DFT results

formula & space group & system & functional & remark & result & measured \\
\hline
potassium yttrium tetrafluoride (11-20) & R-3m & 4.0 Å thick & rev-vdW-DF2 & - & calculated lowest direct band-gap energy E$_{dir}$ 6.241 eV & - \\
PtNi$_4$ & C2/m & - & EAM (force field) & - & atomic volume 11.6 Å³/atom & - \\
ordered Al$_{0.75}$Ga$_{0.25}$N & Pm-3m & O incorporated on the N sublattice (O$_{N}$) (next to 6 Al), 1 out of 16 & PBEsol & - & substitution energy -0.31 eV & - \\
SnGe$_2$SeTe$_2$ (11-20) & P3m1 & 6.3 Å thick & HSE06@PBE & - & conduction band minimum below the vacuum level 4.09 eV & - \\
Hf$_3$Nb$_2$Ga$_3$ & P6$_3$/mcm & neutral Hf-on-Nb antisite (Hf$_{Nb}$), 32-atom supercell & PBE & - & density of states within about 0.4 eV of the Fermi energy 0.569 states/eV per atom & - \\
karrooite (MgTi2O5) & Cmcm & - & SevenNet-l3i5+D3(BJ) (machine-learned potential) & - & formation energy from the elements -3.03 eV atom⁻¹ & formation enthalpy = -2509 kJ/mol (298 K, NIST-JANAF thermochemical tables) \\
BiSbTe$_3$ & R3m & ultrathin sheet, 2L & PBE+D3 & doubtful & conduction band minimum below the vacuum level 4.31 eV & - \\
Ga$_2$Al$_2$P$_3$As & Cm & Ge incorporated on the As sublattice (Ge$_{As}$), 1 out of 4 & PBE+D3(BJ) & - & calculated width of the largest electronic gap close to E$_F$ 1.051 eV; calculated gap between the highest occupied and lowest unoccupied levels 0.000 eV & - \\
ordered MoSe$_{0.5}$Te$_{1.5}$ & P3m1 & neutral Mo vacancy (V$_{Mo}$) (site 1 of 4), pure-element reservoirs, 36-atom supercell & MACE-MPA-0 (machine-learned potential) & doubtful: it includes the strain energy of another functional's geometry & ΔE$_f$ 2.25 eV & - \\
ScBiAlGaO$_6$ & R3 & - & MACE-MPA-0 (machine-learned potential) & - & VRH shear modulus G 67.56 GPa; Hill-averaged Young's modulus 174.5 GPa; stiffness matrix element C11 276.8 GPa; stiffness matrix element C12 134.0 GPa; stiffness matrix element C13 70.04 GPa; stiffness matrix element C33 194.8 GPa & - \\
silicon dioxide (0 1 0) & Cc & 13.2 Å thick & PET-MAD-S 1.6 (machine-learned potential) & - & surface energy σ 1.95 J/m² & SiO2 (amorphous): mean surface energy = 0.259 J/m² (296 K, surface enthalpy, dried precipitated silica gel, heat of solution calorimetry) \\
gallium(III) arsenide & R-3m & - & rSCAN & - & atomic volume 23.3 Å³/atom & GaAs (F-43m): volume = 22.59 Å³/atom (diffraction) \\
ordered CdTe$_{0.5}$Se$_{0.5}$ & R3m & - & PBEsol & - & atomic volume 31.2 Å³/atom & - \\
Ge$_3$SnSi$_2$N$_8$ & Pm & - & PBEsol & - & electron band mass 0.30 m₀ & - \\
corundum-type indium sesquioxide & R-3c & - & PBEsol & - & atomic volume 12.8 Å³/atom & volume = 12.61 Å³/atom (diffraction) \\
TiMo$_7$N$_8$ & P3m1 & neutral N vacancy (V$_{N}$) (site 2 of 4), 32-atom supercell & PBEsol & - & average outward displacement of the defect's nearest neighbors 0.041 Å; displacement d$_{max}$ of the most displaced host atom 0.072 Å & - \\
ordered LiMg$_{0.5}$Cd$_{0.5}$ (1 1 0) & Fm-3m & 11.8 Å thick & PBE & - & calculated energy gap 0.00 eV & - \\
PdGa$_2$Al$_2$Ge (11-20) & R3m & 8.6 Å thick & LDA & - & density of states within about 0.2 eV of the Fermi energy 0.335 states/eV per atom & - \\
Y$_2$AlSi$_2$ (1 0 0) & Immm & 12.2 Å thick & PET-OMAD-S (machine-learned potential) & - & surface energy σ 1.40 J/m² & - \\
TaVRu2 & P4/mmm & (110) surface, 8.3 Å film & r2SCAN & - & calculated energy gap 0.00 eV & - \\
L11 PtCu (10-10) & R-3m & 4.7 Å thick & PBEsol & - & work function 5.35 eV & - \\
YInSc$_2$N$_4$ & Pmm2 & - & LDA & - & electron band mass 0.25 m₀ & - \\
TiTaN (1 0 0) & Cmmm & 10.5 Å thick & PBE & - & work function 3.49 eV & - \\
RhAl$_3$ (1 1 1) & Pm-3m & 4.4 Å thick & WC & - & work function 4.73 eV & - \\
CoNbO$_4$ (1 1 0) & C2/m & 7.2 Å thick & PBEsol & - & ionization potential (IP) 5.82 eV & - \\
wurtzite CdSe & P63mc & (11-20) surface, 4.3 Å film & PBEsol & - & surface energy σ 0.28 J/m² & - \\
indium monobismuthide & - & thin (100)-oriented layer, about 10 Å thick, with phosphorus in place of the outermost bismuth & PBEsol+D3(BJ) & doubtful & density of states within about 0.2 eV of the Fermi energy 0.285 states/eV per atom & - \\
hafnium orthosilicate (1 0 0) & I-4m2 & 3.7 Å thick & PBE & - & average nearest-neighbor distance ⟨d$_{NN}$⟩ 1.773 Å; slab thickness between the outermost nuclei 2.584 Å; smallest interatomic separation 1.683 Å & - \\
TaSeS & P3m1 & - & LDA & - & density of states within about 0.4 eV of the Fermi energy 0.474 states/eV per atom & - \\
theta-aluminium oxide (1 0 0) & - & 17.0 Å thick & LDA & - & surface energy σ 0.90 J/m² & Al2O3 (phase not stated): mean surface energy = 0.905 J/m² (polycrystal) \\
ordered GaSe$_{0.5}$S$_{0.5}$ & P3m1 & ultrathin sheet, 2L & PBE+D3 & - & reciprocal of the direction-averaged inverse hole effective mass 3.425 m₀ & - \\
CdI2-type MgI2 & P-3m1 & sheet, 3 layers & r2SCAN & - & calculated energy gap 4.22 eV & - \\